Calculated properties

Task: estimate the r²SCAN result for the Fe-Co-Ni compound FeCo₄Ni₃ (I4/mmm, No. 139).
Answer: bulk modulus B0 214 GPa

Task: estimate the r²SCAN result for ordered Mg₀.₅Zn₂.₅Be₂S₅ (Cm, No. 8).
Answer: bulk modulus B0 82 GPa

Task: estimate the r²SCAN result for the palladium silicide Pd₂Si (I4/mmm, No. 139).
Answer: bulk modulus B0 176 GPa

Task: estimate the r²SCAN result for α-VNaO₃ (C2/c, No. 15).
Answer: bulk modulus B0 37 GPa

Task: estimate the r²SCAN result for Ta₃HfGe₄As₃Se (P4mm, No. 99).
Answer: bulk modulus B0 145 GPa

Q: What does r²SCAN+rVV10 give for Li2Ag4PbBr8 (C2/m)?
A: The bulk modulus B0 is 34 GPa.

Task: estimate the r²SCAN result for ScSiSe3 (R-3).
Answer: bulk modulus B0 23 GPa

Task: estimate the r²SCAN result for TaRbTeO₆ (Imma, No. 74).
Answer: bulk modulus B0 129 GPa

Q: What does r²SCAN+rVV10 give for Au₃Ag₃Ge₁₀P₁₂ (R3m, No. 160)?
A: The bulk modulus B0 is 82 GPa.

Q: What does r²SCAN give for the magnesium aluminum boride MgAl₃B₈ (P6/mmm, No. 191) (without spin polarization)?
A: The bulk modulus B0 is 191 GPa.

Task: estimate the r²SCAN+rVV10 result for the tin niobium oxide SnNbO₄ (Cm, No. 8).
Answer: bulk modulus B0 161 GPa

Q: What does r²SCAN give for Rb₅Ge₂H₄ (P1̄, No. 2)?
A: The bulk modulus B0 is 5 GPa.

Task: estimate the r²SCAN result for the lithium zinc phosphide LiZnP (F4̄3m, No. 216).
Answer: bulk modulus B0 70 GPa

Q: What does LDA give for the Ti-Pd-Au compound TiPdAu₃ (Cm, No. 8)?
A: The bulk modulus B0 is 207 GPa.

Task: estimate the r²SCAN+rVV10 result for the calcium copper phosphide CaCuP (P6₃/mmc, No. 194).
Answer: bulk modulus B0 83 GPa

Task: estimate the r²SCAN result for Tm₃O₄F (C2/m, No. 12).
Answer: bulk modulus B0 152 GPa

Q: What does r²SCAN give for ordered Co₂Sn₁.₅Ge₁.₅Te₃ (R3̄, No. 148)?
A: The bulk modulus B0 is 82 GPa.

Q: What does r²SCAN+rVV10 give for the indium tin bromide InSn₂Br₅ (I4/mcm, No. 140)?
A: The bulk modulus B0 is 18 GPa.

Q: What does r²SCAN+U give for the calcium vanadium oxide CaV₂O₄ (P1̄, No. 2)?
A: The bulk modulus B0 is 131 GPa.

Q: What does r²SCAN give for Ga₁₂HgCs₄Sb₆P₄ (R3, No. 146)?
A: The bulk modulus B0 is 46 GPa.

Q: What does r²SCAN+U give for the magnesium nickel oxide Mg₂Ni₃O₈ (R3̄m, No. 166)?
A: The bulk modulus B0 is 115 GPa.

Task: estimate the r²SCAN result for the sodium yttrium scandium sulfide Na₃Y₂ScS₆ (C2/m, No. 12).
Answer: bulk modulus B0 51 GPa

Q: What does r²SCAN+rVV10 give for 1T-PdTe₂?
A: The bulk modulus B0 is 63 GPa.
When PdTe2 (P-3m1) is measured, the bulk modulus is 102 GPa (trigonal CdI2 type, high-pressure X-ray diffraction).

Q: What does r²SCAN give for Y₃CCl₃ (I4₁32, No. 214)?
A: The bulk modulus B0 is 58 GPa.

Task: estimate the r²SCAN+U result for ordered Sr₁.₅Ca₀.₅MnO₄ (P4mm, No. 99).
Answer: bulk modulus B0 142 GPa

Task: estimate the r²SCAN+rVV10 result for Ga₅Lu₃O₁₂ garnet.
Answer: bulk modulus B0 188 GPa

Task: estimate the PBEsol result for the copper germanide Cu₇Ge₂ (P6̄2m, No. 189).
Answer: bulk modulus B0 144 GPa

Q: What does r²SCAN give for the lutetium molybdenum oxide Lu₂MoO₆ (C2/c, No. 15)?
A: The bulk modulus B0 is 138 GPa.

Task: estimate the r²SCAN result for cubic spinel In₂ZnO₄.
Answer: bulk modulus B0 157 GPa

Task: estimate the r²SCAN result for Li2In2AlGe2As (Cc).
Answer: bulk modulus B0 55 GPa

Task: estimate the r²SCAN+rVV10 result for GaAlTeSe (P63mc).
Answer: bulk modulus B0 28 GPa

Q: What does r²SCAN give for W₂TaSi₄N₉ (P3m1, No. 156)?
A: The bulk modulus B0 is 123 GPa.